DFT results

InMg₃Te₄ [Pm3̄m, No. 221], interstitial hydrogen atom (Hᵢ)
functional: DFT-r2SCAN
H-induced change in net cell magnetic moment (one atom added): 0.00 μ_B

GeH₆NiO₆ [P2₁, No. 4]
functional: r²SCANh
volume per atom: 7.1 Å³/atom

Ge₁₀Rh₄Y₅(310) surface [P4/mbm, No. 127]
functional: DFT-r2SCAN
E_surf: 1.39 J m⁻²

Ba₃O₁₉V₆ [P1, No. 1]
functional: G₀W₀@r²SCAN (with r²SCAN's spin-orbit coupling added)
calculated lowest direct energy gap at the G0W0 level including spin–orbit interaction: 3.94 eV
calculated G0W0+SOC direct–fundamental gap difference: 0.00 eV

CaIrB [P42/mmc]
functional: DFT-PBEsol
bulk modulus K: 101 GPa

Al₂CFe₆ [Fm3̄m, No. 225]
functional: DFT-r2SCAN
shear modulus G: 55 GPa
tensile modulus: 149 GPa

Mn2FeN3 [I4/mmm], (001) surface
functional: RPBE
hydrogen adsorption energy calculated with the RPBE functional: -0.02 eV
ΔE_OH* (RPBE): 0.36 eV
E_ads(H) − E_ads(OH) (RPBE): -0.38 eV

CsBiMo2O8 [Pccm]
functional: DFT-r2SCAN
theoretical density: 5.44 g/cc
E_compound − E_competing phases: -17 meV/atom
cohesive energy of the solid: 5.14 eV atom⁻¹

Sr3Sc4O9 [R3], compare: mixture
functional: BEEF-vdW
BEEF-vdW formation energy: -3.308 eV atom⁻¹
BEEF-vdW ensemble spread in E_form: 0.336 eV atom⁻¹
ensemble spread of the energy of decomposition into competing phases: 12 meV/atom
fraction of the ensemble in which it is lower in energy than the mixture of competing phases: 4 %

FeMo₁₇NiS₃₉Ti₃ [P1, No. 1]
functional: DFT-r2SCAN
remark: the magnetic order is undecided
largest site-resolved magnetic moment: 3.35 μ_B
magnitude of the spin polarisation P at the Fermi energy: 4 %
magnetic energy difference ΔE = E_other − E_FM (lowest-energy other order): 1 meV per magnetic atom

CSiTa₃ [Cmcm, No. 63]
functional: DFT-r2SCAN
volume per atom: 14.2 Å³/atom

MnN [C2, No. 5]
functional: DFT-r2SCAN
ΔE_f: -0.57 eV atom⁻¹

HgSe [C2/c]
functional: r²SCAN+rVV10
shear modulus G: 11 GPa
tensile modulus: 28 GPa
observed: HgSe (F-43m): shear modulus = 14.8 GPa (isotropic average of measured elastic constants)

F₃₆KNa₁₁Rh₆(0001) surface [P3, No. 143]
functional: DFT-r2SCAN
remark: may be polar
E_surf: 0.20 J m⁻²

In4Se5S [Imm2]
functional: DFT-r2SCAN
magnetic moment: 0.00 μB per atom

AlFe₆Mn [Cmmm, No. 65], neutral missing iron atom (VFe)
functional: DFT-r2SCAN
vacancy-induced Δμ_tot: -2.1 μ_B

Ag4PbCd2SnS8 [P-4]
functional: r²SCAN+rVV10
theoretical density: 5.23 g/cc
E_compound − E_competing phases: 61 meV/atom
cohesive energy of the solid: 3.28 eV atom⁻¹

LiInS2 [Pna21]
functional: PBE0
calculated minimum direct band gap: 4.03 eV
theoretical density: 3.38 g/cc
E_compound − E_competing phases: -80 meV/atom
observed: band gap = 3.6 eV, density = 3.44 g/cm³ (single crystal, annealed, rose-coloured)

Ag₂MnO₆Te(0001) surface [P3̄1c, No. 163], slab: large
functional: the study of adsorption in HSE06+D4 (starting from r²SCAN's structures)
E_ads of CO (HSE06+D4): -0.82 eV

ScTe3 [P-3m1]
functional: r²SCAN+D4
magnetic moment: 0.00 μB per atom

HfN₅OTaTh₂(111) surface [Pc, No. 7]
functional: DFT-r2SCAN
E_surf: 1.58 J m⁻²

Br₁₈Cs₆GaPb₅(210) surface [P1̄, No. 2]
functional: r²SCAN+rVV10
E_surf: 0.20 J m⁻²

chalcopyrite BCuS₂
functional: r²SCAN+rVV10
theoretical density: 4.12 g/cc
E_compound − E_competing phases: -23 meV/atom
cohesive energy of the solid: 4.61 eV atom⁻¹

NbSi₂ [C222, No. 21]
functional: DFT-r2SCAN
theoretical density: 5.66 g/cc
E_compound − E_competing phases: 34 meV/atom
cohesive energy of the solid: 5.76 eV atom⁻¹
density of states at the Fermi level: 0.33 per eV per atom
observed: NbSi2 (CrSi2 type, P6222): density = 5.652 g/cm³ (X-ray)